{"formula": "monoclinic PtN6H12O4", "sg": "No. 12", "xc": "r2SCAN+rVV10", "remark": "doubtful: the cells may be in different spin or electronic states, so their differences needn't come from the stated change", "volumetric mass density [g cm⁻³]": 3.683, "average distance from each atom to its closest neighbor [angstrom]": 1.151, "lattice parameter a [angstrom]": 9.740, "b-axis length [angstrom]": 6.540, "c lattice constant [angstrom]": 5.552, "conventional unit cell angle β [degrees]": 115.1}
{"formula": "monoclinic In2Sc5N7", "sg": "No. 12", "case": "C2/m atomic arrangement with 33% mixed pairs", "xc": "DFT (PBE)", "volumetric mass density [g cm⁻³]": 5.490, "average distance from each atom to its closest neighbor [angstrom]": 2.244, "lattice parameter a [angstrom]": 10.70, "b-axis length [angstrom]": 3.232, "c lattice constant [angstrom]": 9.721, "conventional unit cell angle β [degrees]": 96.28}
{"formula": "orthorhombic SbNbO4", "sg": "No. 52", "experimental value": "SbNbO4 (stibiocolumbite, Pna21): density 5.68 g/cm³", "xc": "r2SCAN meta-GGA", "volumetric mass density [g cm⁻³]": 5.583, "average distance from each atom to its closest neighbor [angstrom]": 1.932, "lattice parameter a [angstrom]": 5.584, "b-axis length [angstrom]": 11.89, "c lattice constant [angstrom]": 4.994, "minimum nearest-neighbour distance for Nb [angstrom]": 1.846}
{"formula": "cubic SnPdMgLi", "sg": "No. 216", "experimental value": "a = 6.412 Å (powder X-ray diffraction)", "xc": "DFT (PBEsol)", "volumetric mass density [g cm⁻³]": 6.413, "average distance from each atom to its closest neighbor [angstrom]": 2.783, "lattice parameter a [angstrom]": 6.428, "avg. NN distance at the Pd site (8 neighbors) [angstrom]": 2.783}
{"formula": "hexagonal GaAlBaO3Br2", "sg": "No. 190", "xc": "DFT (PBEsol)", "volumetric mass density [g cm⁻³]": 4.927, "average distance from each atom to its closest neighbor [angstrom]": 2.184, "lattice parameter a [angstrom]": 5.630, "c lattice constant [angstrom]": 10.85, "avg. NN distance at the Br site (2 neighbors) [angstrom]": 2.712}
{"formula": "hexagonal Co3N", "experimental value": "Co3N (hexagonal close-packed): density 7.92 g/cm³", "xc": "DFT (PBE)", "remark": "doubtful", "volumetric mass density [g cm⁻³]": 8.145}
{"formula": "SnCd2SeTe2", "sg": "P3m1", "xc": "rev-vdW-DF2", "volumetric mass density [g cm⁻³]": 6.783, "average distance from each atom to its closest neighbor [angstrom]": 2.984, "lattice parameter a [angstrom]": 4.291, "c lattice constant [angstrom]": 10.41, "mean first-shell distance ⟨R⟩ for the Cd site [angstrom]": 2.986}
{"formula": "TaN", "sg": "P63/mmc", "experimental value": "a = 3.048, c = 4.918 Å (diffraction); TaN (phase not stated): density 14.4 g/cm³", "xc": "DFT (PBEsol)", "volumetric mass density [g cm⁻³]": 15.47, "average distance from each atom to its closest neighbor [angstrom]": 2.198, "lattice parameter a [angstrom]": 2.946, "c lattice constant [angstrom]": 5.565, "avg. NN distance at the Ta site (6 neighbors) [angstrom]": 2.198}
{"formula": "hcp Ag", "sg": "No. 194", "experimental value": "a = 2.93, c = 4.79 Å (diffraction); Ag (Fm-3m): density 10.5 g/cm³ (pure)", "xc": "DFT (PBE)", "volumetric mass density [g cm⁻³]": 10.01, "average distance from each atom to its closest neighbor [angstrom]": 2.933, "lattice parameter a [angstrom]": 2.939, "c lattice constant [angstrom]": 4.784, "avg. NN distance at the Ag site (12 neighbors) [angstrom]": 2.936}
{"formula": "W3ZrS4Se4", "sg": "P-6m2", "xc": "PBE+D3(BJ)", "volumetric mass density [g cm⁻³]": 7.745, "average distance from each atom to its closest neighbor [angstrom]": 2.512, "lattice parameter a [angstrom]": 3.278, "c lattice constant [angstrom]": 25.04, "avg. NN distance at the Zr site (6 neighbors) [angstrom]": 2.641}
{"formula": "Na3PS2Se2", "sg": "Cc", "case": "P1 order", "xc": "DFT (PBEsol)", "volumetric mass density [g cm⁻³]": 2.993, "average distance from each atom to its closest neighbor [angstrom]": 2.389}
{"formula": "SiC", "sg": "P63/mmc", "experimental value": "SiC (6H, P63mc): density 3.21 g/cm³ (calculated from cell, X-ray)", "xc": "r2SCAN meta-GGA", "volumetric mass density [g cm⁻³]": 4.005, "average distance from each atom to its closest neighbor [angstrom]": 2.026, "lattice parameter a [angstrom]": 2.857, "c lattice constant [angstrom]": 4.702, "minimum nearest-neighbour distance for Si [angstrom]": 2.026}
{"formula": "orthorhombic TaLaO4", "sg": "No. 65", "xc": "DFT (PBE)", "volumetric mass density [g cm⁻³]": 7.062, "average distance from each atom to its closest neighbor [angstrom]": 2.066, "lattice parameter a [angstrom]": 7.282, "b-axis length [angstrom]": 7.507, "c lattice constant [angstrom]": 3.302, "avg. NN distance at the La site (6 neighbors) [angstrom]": 2.399}
{"formula": "tetragonal SnSi2", "sg": "No. 139", "xc": "DFT (PBE)", "volumetric mass density [g cm⁻³]": 4.915, "average distance from each atom to its closest neighbor [angstrom]": 2.683, "lattice parameter a [angstrom]": 3.377, "c lattice constant [angstrom]": 10.36, "minimum nearest-neighbour distance for Sn [angstrom]": 3.000}
{"formula": "beta-Ge3N4", "case": "P63 starting geometry", "experimental value": "a = 8.038, c = 3.074 Å (β); Ge3N4 (rhombohedral, R-3): density 5.25 g/cm³ (pycnometry)", "xc": "DFT (PBEsol)", "volumetric mass density [g cm⁻³]": 5.246, "average distance from each atom to its closest neighbor [angstrom]": 1.837, "lattice parameter a [angstrom]": 8.057, "c lattice constant [angstrom]": 3.085, "minimum nearest-neighbour distance for Ge [angstrom]": 1.835}
{"formula": "trigonal RuTiHfN3", "sg": "No. 156", "xc": "DFT (PBEsol)", "volumetric mass density [g cm⁻³]": 10.17, "average distance from each atom to its closest neighbor [angstrom]": 2.141, "lattice parameter a [angstrom]": 3.175, "c lattice constant [angstrom]": 6.909, "avg. NN distance at the Ru site (6 neighbors) [angstrom]": 2.111}